{"compound": "MgSiN2", "space_group": "R3m", "measured": "MgSiN2 (wurtzite-derived orthorhombic, Pna21): highest zone-centre phonon 1026 cm⁻¹ (powder, Raman)", "method": "PET-OMAD-S (machine-learned potential)", "remark": "without LO-TO splitting", "maximum zone-center phonon frequency (no LO-TO splitting) [1/cm]": 1029}
{"compound": "wurtzite ZnO", "space_group": "P63mc", "measured": "highest zone-centre phonon 552 cm⁻¹ (the silent B1 mode, at 10 K, by inelastic neutron scattering, on a single crystal)", "method": "PBE", "remark": "without LO-TO splitting", "maximum zone-center phonon frequency (no LO-TO splitting) [1/cm]": 509}
{"compound": "B2 AlPd", "system": "+1.6% uniaxial strain along [110]", "method": "PET-OMAD-S (machine-learned potential)", "remark": "without LO-TO splitting", "maximum zone-center phonon frequency (no LO-TO splitting) [1/cm]": 244}
{"compound": "zinc-blende MnN", "space_group": "F-43m", "system": "+1% biaxial strain in the (110) plane", "method": "PBEsol", "remark": "without LO-TO splitting", "maximum zone-center phonon frequency (no LO-TO splitting) [1/cm]": 542}